DFT results

Formula; Space group; Case; Functional; Remark; Result; expt.
YOBr3; Cmc2_1; start: r²SCAN; G0W0 from r2SCAN; -; "minimum direct gap from r²SCAN-based G₀W₀ 3.35 eV; difference between the direct and fundamental band gaps (G0W0 from r2SCAN) 0.00 eV"; -
ScCoH3; Cmcm; -; r2SCAN; -; "ρ_calc 4.56 g/cm³; cohesive energy of the solid 3.66 eV/atom"; -
Li3SiO3F; Cmc2_1; -; r2SCAN; -; "ρ_calc 2.47 g/cm³; E_compound − E_competing phases 18 meV/atom; cohesive energy of the solid 5.18 eV/atom"; -
LiIn3; I4/mmm; -; r2SCAN; -; net magnetization 0.0 μ_B/atom; -
La4(BH4)2(BO3)3(OH); C2; -; HSE06, of the electrons alone, at long wavelengths; -; "double refraction 0.023; real part of the refractive index 1.779"; -
akimotoite (MgSiO3); R-3; -; HSE06; -; ΔEf -2.8 eV/atom; formation enthalpy = -1509 kJ/mol, or -3.128 eV/atom (akimotoite, 298 K)
Na3TlF6; R3; -; HSE06; -; calculated minimum vertical gap between the valence and conduction bands 5.49 eV; -
skippenite (Bi2TeSe2); -; -; rev-vdW-DF2; -; atomic volume 31 Å³/atom; volume = 29.43 Å³/atom (diffraction)
KZrSnF7; Cmcm; -; r2SCAN+rVV10; -; ΔEf -3.4 eV/atom; -
RaMnGaN4; I-4; -; r2SCAN; -; atomic volume 17 Å³/atom; -
PtSeS; P2/m; -; r2SCAN; -; "EPC constant λ at an n-type doping level of 0.1 electrons/atom (r2SCAN) 0.52; Allen-Dynes logarithmic average frequency ωln for n-type doping of 0.1 carriers per atom, calculated with r2SCAN 15.1 meV; Tc (anisotropic, r2SCAN, 0.1 e⁻/atom doping) 2.3 K; r2SCAN superconducting transition temperature at a doping of 0.1 electrons per atom 2.3 K"; -
Cs2LiPO4; Cmc2_1; -; r2SCAN+rVV10; -; "ρ_calc 4.44 g/cm³; E_compound − E_competing phases -21 meV/atom; cohesive energy of the solid 4.77 eV/atom"; -
YP2O6F; I2_12_12_1; -; r2SCAN; without LO-TO splitting; highest Γ-point phonon frequency 1318 cm⁻¹; -
Ba2ScSbO6; Fm-3m; -; PBE; -; calculated minimum vertical gap between the valence and conduction bands 3.30 eV; band gap = 4.2 eV (powder, diffuse reflectance)
Li3N-type sodium nitride; -; -; r2SCAN; -; atomic volume 20 Å³/atom; Na3N (Pm-3m): volume = 26.37 Å³/atom (293 K, diffraction)
YScSe4; P4mm; -; r2SCAN, from the Fermi surface; -; average Drude plasma frequency 5.38 eV; -
In3I2Cl; C2/m; -; DD-RSH-CAM with spin-orbit coupling; -; calculated DD-RSH-CAM minimum direct gap minus fundamental gap 0.00 eV; -
Ce2N2S; P-3m1; temperature: 300; Boltzmann equation in PET-OMat, on a structure that the potential relaxed and DFT didn't; -; "relative weight of the Wigner coherence term in κ_lat at 300 K (BTE with an ML interatomic potential) 1 %; four-phonon scattering fraction for heat-carrying phonons at 300 K (BTE, MLIP) 4 %; MFP below which phonons contribute 50% of κ_lat at 300 K (ML potential, BTE) 66.9 nm"; -
LiSr2TcO6; I4/m; -; an independent-particle absorption spectrum (r2SCAN, shifted to HSE06's gap); -; "optical anisotropy Δn (589 nm) 0.036; index of refraction at 589 nm 2.81; calculated optical absorption edge minus bandgap 0.35 eV"; -
LuNiC2; Amm2; -; r2SCAN; -; net magnetization 0.0 μ_B/atom; -
AgScS2; R-3m; -; HSE06; -; net magnetization 0.0 μ_B/atom; -
Cd3Sc2Ge3O12; Ia-3d; -; r2SCAN; -; calculated band gap 3.1 eV; -
HgHCO3; C2/m; -; HSE06+D3; -; net magnetization 0.0 μ_B/atom; -
BaGe3; P63/mmc; compare: mixture; PBEsol; -; PBEsol band gap 0.00 eV; band gap = 0 eV (a metal, no gap)